Computed values

r2SCAN run on Ta5Nb3 in P4/mmm, +1.5% biaxial strain in the (001) plane finished: lattice parameter a = 3.355 Å, length of lattice vector c = 13.02 Å, crystallographic density Dx = 13.41 g/cm3, average nearest-neighbour interatomic distance = 2.871 Å, minimum first-shell distance around Nb = 2.868 Å, longest Nb bond length in the first coordination shell = 2.878 Å
HSE06 run on Na2MgHgF6 in R3, R3 order with 100% unlike pairs finished: lattice parameter a = 5.645 Å, length of lattice vector c = 14.71 Å, crystallographic density Dx = 4.725 g/cm3, average nearest-neighbour interatomic distance = 2.082 Å
r2SCAN+rVV10 run on C6H8Cl2N2Ni in P2/c, at 1.5 GPa finished: lattice parameter a = 6.574 Å, cell parameter along the b axis = 10.03 Å, length of lattice vector c = 6.453 Å, crystallographic density Dx = 2.082 g/cm3, average nearest-neighbour interatomic distance = 1.254 Å, minimum first-shell distance around Cl = 2.175 Å
r2SCAN run on Cu2CdGeTe4 in I-42m, -1% uniaxial strain along [001] finished: lattice parameter a = 6.207 Å, length of lattice vector c = 11.88 Å, crystallographic density Dx = 5.971 g/cm3, average nearest-neighbour interatomic distance = 2.612 Å, minimum first-shell distance around Cd = 2.842 Å, longest Cd bond length in the first coordination shell = 2.842 Å [lab value: unstrained Cu2CdGeTe4 (I-42m): a = 6.13 Å; unstrained Cu2CdGeTe4 (stannite, I-42m): density 6.12 g/cm³ (300 K, X-ray)]
r2SCAN run on VCoGe in Pnma finished: lattice parameter a = 6.022 Å, cell parameter along the b axis = 3.633 Å, length of lattice vector c = 6.902 Å, crystallographic density Dx = 8.029 g/cm3, average nearest-neighbour interatomic distance = 2.375 Å, minimum first-shell distance around Co = 2.295 Å
r2SCAN run on MgLaYAl in F-43m finished: lattice parameter a = 7.567 Å, crystallographic density Dx = 4.278 g/cm3, average nearest-neighbour interatomic distance = 3.277 Å
PBEsol run on RbTe in Pbam, No. 55, +2.4% [100] uniaxial strain finished: lattice parameter a = 5.865 Å, cell parameter along the b axis = 10.87 Å, length of lattice vector c = 4.833 Å, crystallographic density Dx = 4.595 g/cm3, average nearest-neighbour interatomic distance = 3.201 Å, minimum first-shell distance around Rb = 3.564 Å [lab value: RbTe (Pbam): a = 11.151, b = 5.854, c = 4.821 Å (Rietveld refinement of powder diffraction data, on the paper's own axes)]
r2SCAN run on In2O3 in C2/m, +3% biaxial strain in the (001) plane finished: lattice parameter a = 14.11 Å, cell parameter along the b axis = 3.409 Å, length of lattice vector c = 8.079 Å, crystallographic density Dx = 7.249 g/cm3, average nearest-neighbour interatomic distance = 2.125 Å, minimum first-shell distance around In = 2.081 Å [lab value: unstrained In2O3 (Ia-3): density 7.2 g/cm³]